First-principles data

| formula | space group | case | theory | remark | result | measured |
|---|---|---|---|---|---|---|
| YHfPt₄Ga₂ | No. 187 | - | PBEsol | - | C33 241.4 GPa; C44 55.46 GPa; Voigt-Reuss-Hill Poisson ratio ν_VRH 0.345; isotropic aggregate VP 4.153 km s⁻¹; transverse sound velocity vt of the polycrystalline aggregate 2.020 km s⁻¹; θD from the mean sound velocity 260.0 K | - |
| Nb₃Mo₃N₄ | No. 99 | - | PBEsol+DMFT | - | calculated band gap Eg 0.00 eV | - |
| BiInS₃ | No. 11 | under biaxial strain of -0.8% in the (010) plane | HSE06 | - | calculated band gap Eg 1.92 eV | BiInS3 (Pnma): band gap 1.3 eV (film, 500 nm, optical absorption) |
| IrCu₂Al | No. 10 | - | PBEsol | - | E_f -0.31 eV per atom | - |
| AgHg₂AlS₄ | No. 121 | - | DD-r2SCANH | - | calculated lowest direct band-gap energy E_dir 1.757 eV | - |
| ThSi2-type YSi2 | I41/amd | +3% biaxial strain in the (110) plane, other dimensions held | r²SCAN | without LO-TO splitting | ω_max(Γ) 378 cm⁻¹ | - |
| Cu₂HgTiS₄ | No. 121 | - | HSE06 | - | calculated band gap Eg 1.28 eV | - |
| TaMo₅ | No. 65 | - | HSE06 | - | DOS within ~0.2 eV of EF 0.413 states/eV per atom | - |
| CsKScBiS₄ | No. 10 | - | r²SCAN | - | hole conductivity effective mass (directional harmonic mean) 0.829 m0 | - |
| MgTiIrIn | No. 216 | - | LDA | - | volume 15.9 A^3/atom | - |
| BaMg2As2O8 | R-3 | - | PBEsol | - | hole conductivity effective mass (directional harmonic mean) 1.832 m0; shear modulus (VRH average) 43.76 GPa; isotropic Young's modulus in the Voigt–Reuss–Hill (VRH) scheme 106.2 GPa; C11 179.6 GPa; C12 60.47 GPa | - |
| Ca₂FeCo₃Si₄ | No. 21 | - | r²SCAN | - | DOS within ~0.4 eV of EF 0.504 states/eV per atom; highest zone-center phonon frequency of the computed cell 419.1 cm⁻¹; excess enthalpy over a mechanical mixture of I4/mmm CaFe₂Si₂ and I4/mmm CaCo₂Si₂ 16.13 meV/atom | - |